Computed values

We ran r2SCAN+rVV10 on a neutral Ti-on-Mo antisite (site 2 of 2) in TiMo2NbSe8 (Pmm2) (24-atom cell) and found that its average DOS within approximately ±0.4 eV of the Fermi level is 0.549 states/eV per atom. When tetragonal BaIr<sub>2</sub>B<sub>2</sub> (I4/mmm) is calculated with DFT (r2SCAN), the average DOS within approximately ±0.4 eV of the Fermi level is 0.257 states/eV per atom. As measured, HoIn3 (Pm-3m) has an ordered moment of 9 μB (for Ho, ground-state magnetic structure). When HoIn3 (Pm-3m) is calculated with DFT (r2SCAN), the average DOS within approximately ±0.4 eV of the Fermi level is 1.216 states/eV per atom, the spin polarisation of the electronic states near the Fermi level is -70.80 % and the largest local magnetic moment (spin contribution) is 3.907 Bohr magnetons. When a Se substitutional on N (site 3 of 4) in monoclinic Hf<sub>5</sub>Zr<sub>2</sub>C<sub>3</sub>N<sub>4</sub> (Cm) (1-in-12 replacement) is calculated with AM05, the average DOS within approximately ±0.4 eV of the Fermi level is 0.257 states/eV per atom. We ran hybrid DFT (HSE06) on a Zr substitutional on Hf in hexagonal HfNb<sub>4</sub>C<sub>3</sub> (P6<sub>3</sub>/mmc) (doped with 16.7% zirconium) and found that its average DOS within approximately ±0.4 eV of the Fermi level is 0.392 states/eV per atom. We ran HISS on monoclinic Hf<sub>4</sub>CN<sub>3</sub> (C2/m) and found that its average DOS within approximately ±0.4 eV of the Fermi level is 0.214 states/eV per atom. We ran HSE12s on a Nb substitutional on Sc in tetragonal Sc<sub>2</sub>PdCu<sub>2</sub> (P4/mbm) (1-in-12 replacement) and found that its average DOS within approximately ±0.4 eV of the Fermi level is 0.629 states/eV per atom. We ran DFT-LDA on a Li substitutional on Ti (site 2 of 2) in gamma-trititanium pentoxide (C2/c) (1-in-12 replacement) and found that its average DOS within approximately ±0.4 eV of the Fermi level is 0.589 states/eV per atom. When a Mg substitutional on Ag (next to 9 Ag and 3 Cu) in rhombohedral Ag<sub>3</sub>Cu<sub>7</sub> (R-3m) (doped with 16.7% magnesium) is calculated with DFT (PBEsol), the average DOS within approximately ±0.4 eV of the Fermi level is 0.295 states/eV per atom. When a Fe substitutional on W (6-fold site) in orthorhombic NbWS<sub>3</sub>Te (Pmm2) (doped with 25% iron) is calculated with HISS, the average DOS within approximately ±0.4 eV of the Fermi level is 0.217 states/eV per atom. When a Nb substitutional on Ta in rhombohedral TaMo<sub>6</sub> (R-3) (1-in-5 replacement) is calculated with DFT (r2SCAN), the average DOS within approximately ±0.4 eV of the Fermi level is 0.517 states/eV per atom. When cubic Pd<sub>7</sub>Ni (Fm-3m) is calculated with DFT-LDA, the average DOS within approximately ±0.4 eV of the Fermi level is 1.685 states/eV per atom, the spin polarisation of the electronic states near the Fermi level is -22.93 % and the largest local magnetic moment (spin contribution) is 0.889 Bohr magnetons.